Calculated properties

* ZnPdSm in P-62m, (10-10) surface plane, 6.2 Å slab: DFT-PBEsol work function 2.79 eV
* ScSi in Pnma, (001) surface, 7.9 Å film: DFT (LDA) work function 4.05 eV
* NiCo4 in Immm, (010) surface plane, 3.5 Å slab: DFT-PBEsol work function 4.83 eV
* Sn2Pd4YMg in R-3m, (11-20) surface plane, 4.6 Å slab: DFT-PBEsol work function 3.68 eV
* tantalum(IV) selenide (TaSe2) in R-3m, 2D slab, 3L: rVV10 work function 4.83 eV [observed: TaSe2 (P63/mmc): work function = 5.5 eV (film, 4 layers, in-situ ultraviolet photoemission)]
* Hf2SiAsTe2 in P-4m2, 2D slab, 2L: DFT-PBEsol work function 4.72 eV
* Zn4Pd5Pt4, (110) slab, ~14 Å thick, indexed on the ordered crystal's axes, outermost Pt replaced by Au: HISS work function 4.71 eV
* In4PdPt2 in R-3m, (10-11) surface plane, 10.8 Å slab: HISS work function 4.05 eV
* PdGeS3, Au(Pd) in a sheet, 1/4 substitution: hybrid DFT (HSE06) (remark: doubtful) work function 5.14 eV
* ZnNiCoTi in F-43m, (110) surface plane, 10.2 Å slab: HISS work function 4.49 eV
* IrMnCaGe2 in I-4m2, (100) surface plane, 4.0 Å slab: HISS work function 3.59 eV
* Al3Co2Fe in P4/mmm, (101) surface plane, 8.0 Å slab: DFT (r2SCAN) (remark: doubtful: the cells may be in different spin or electronic states, so their differences needn't come from the stated change) work function 4.16 eV
* GaAuNi2, (100) slab, ~9 Å thick, indexed on the ordered crystal's axes, outermost Ni replaced by Pd: DFT-PBEsol work function 4.48 eV
* CoFeTe4 in P2/m, 2D slab, 2L: rVV10 work function 4.90 eV
* PtTi2Si2 in P4/mbm, (100) surface plane, 9.3 Å slab: DFT-PBEsol work function 3.98 eV
* TaPd3, (10-10) film, about 14 Å thick ({10-10} on the underlying hexagonal axes), with Au for the outermost Pd: HSEsol work function 4.85 eV